compound, symmetry, theory, formation energy [eV/atom], lab value
RbLiS, P4/nmm, r2SCAN meta-GGA, -1.4, -
gamma-Sr2GeSe4, -, r2SCAN+rVV10, -1.5, -
MgZnS2, Pna21, r2SCAN meta-GGA, -1.3, -
LiMnVO4, Cmcm, r2SCAN+U, -2.4, -
BaGa2H2, P-3m1, r2SCAN meta-GGA, -0.6, -
Y2Si(PO4)2(P2O7), P21212, r2SCAN meta-GGA, -2.9, -
BeGeAsP, Cc, r2SCAN meta-GGA, -0.3, -
FeSi-type ruthenium monosilicide, P2_13, r2SCAN meta-GGA, -0.7, RuSi (phase not stated): formation enthalpy -67 kJ/mol (298 K)
barium chromate(V) (Ba3Cr2O8), C2, r2SCAN+U, -2.7, -
SrNb4O6, P4/mmm, r2SCAN meta-GGA, -2.6, -
KNbS2, P63/mmc, r2SCAN meta-GGA, -1.4, -
SrBr2·H2O, Pnma, r2SCAN meta-GGA, -1.8, "formation enthalpy -246.2 kcal/mol for SrBr2(H2O)1 (single crystal, 298 K)"
NaSrP, P-62m, r2SCAN+rVV10, -1.0, -
MgTi2O5, Cmc21, r2SCAN meta-GGA, -3.3, "MgTi2O5 (Cmcm): formation enthalpy -2509 kJ/mol (298 K, NIST-JANAF thermochemical tables)"
orthorhombic lanthanum scandate, -, r2SCAN meta-GGA, -3.8, -
ZnNi2O4, I4_1/a, r2SCAN+U, -1.2, -
O'3-sodium nickel oxide, C2/m, r2SCAN+U, -1.4, -
BiScS3, R3c, r2SCAN meta-GGA, -1.3, -
Ba2MnTaO6, I4/mmm, r2SCAN+U, -3.1, -
zircon-type terbium phosphate, -, r2SCAN meta-GGA, -3.3, "formation enthalpy -1969 kJ/mol (powder, 298.15 K, oxide-melt solution calorimetry)"
Ba3Bi2FeO9, P-3m1, r2SCAN+U, -2.1, -
Zn2SnTe4, P-42m, r2SCAN+rVV10, -0.4, -
CsAgCl2, Cmcm, r2SCAN+rVV10, -1.5, -
CdSb2O6, P-31m, r2SCAN meta-GGA, -1.5, -